First-principles data

Crystal & Space group & System & Functional & Remark & Result & observed \\
\hline
SrLa₂HfO₆ & #146 & - & HISS & - & calculated VBM–CBM gap 6.48 eV & - \\
InAl3P3Sb & Pmm2 & +1.5% biaxial strain in the (001) plane & BLYP & - & calculated VBM–CBM gap 1.15 eV & - \\
Hf₂TiPt₉ & #164 & - & vdW-DF-C09 & doubtful: it includes the strain energy of another functional's geometry & ΔE_mix vs. Pm3̄m TiPt₃ and Pm3̄m HfPt₃ 4.739 meV per atom & - \\
Al6PSb5 & P3m1 & - & r2SCAN & doubtful: two programs disagree under PBEsol & c-axis length 21.16 Å & - \\
SrMgZnAgSi₂ & #8 & - & TM & - & N(E) within ~0.4 eV of EF 0.337 states/eV per atom & - \\
L12 CoPt₃ & - & - & PBEsol & - & net spin moment 0.71 μB per atom & saturation moment per atom 0.61 μB \\
AlNbO4 & Cmmm & on the lattice of TiNbO4 & PBEsol & - & calculated lowest direct band-gap energy E_dir 1.398 eV & - \\
Mg₂PdAl & #194 & - & EAM (force field) & - & lowest optical phonon frequency at Γ (imaginary shown as negative) -52.96 cm-1 & - \\
YNi₂Ga & #166 & - & HSE06 & - & calculated VBM–CBM gap 0.00 eV & - \\
Cs2SrSn2Se2S2 & C2/m & - & PET-MAD-S 1.6+D3(BJ) (machine-learned potential) & - & formation energy per atom -1.32 eV atom⁻¹ & - \\
Ti₄ZnPd & #65 & - & PET-OMat-S (machine-learned potential) & - & lowest optical phonon frequency at Γ (imaginary shown as negative) 94.02 cm-1 & - \\
Pt₂CuGa & #225 & - & r2SCAN+D3(BJ)-ATM & - & formation energy per atom -0.46 eV atom⁻¹ & - \\